## CsSc<sub>2</sub>InSe<sub>4</sub> (#166)
r2SCAN+rVV10 results
volume: 26.8 Å³ per atom

## BaFe2Se4 (I422)
r²SCAN results
volume: 28.1 Å³ per atom

## Na<sub>2</sub>Rh(OH)<sub>6</sub> (#2)
r2SCAN+rVV10 results
volume: 8.5 Å³ per atom

## Sr2AgBi (Fm-3m)
r²SCAN results
volume: 32.4 Å³ per atom

## Mg<sub>2</sub>TiO<sub>3</sub>(TeO<sub>3</sub>) (#148)
r2SCAN+rVV10 results
volume: 12.4 Å³ per atom

## La2ZnSb4 (P-4m2)
r²SCAN results
volume: 28.9 Å³ per atom

## K<sub>5</sub>Mo<sub>11</sub>O<sub>31</sub> (#1)
r2SCAN+U results
volume: 13.1 Å³ per atom

## Tl3BaInTe3 (Fmm2)
r2SCAN+rVV10 results
volume: 34.5 Å³ per atom

## ScHfGe<sub>2</sub> (#38)
r²SCAN results
volume: 18.5 Å³ per atom

## CaBePCl (#164)
r²SCAN results
volume: 20.4 Å³ per atom

## MnWO4 (P2/c)
HSE06 results
volume: 11.6 Å³ per atom
expt.: volume = 11.58 Å³/atom (diffraction)

## GeH<sub>2</sub>Br<sub>2</sub> (#15)
r2SCAN+D4 results
volume: 25.1 Å³ per atom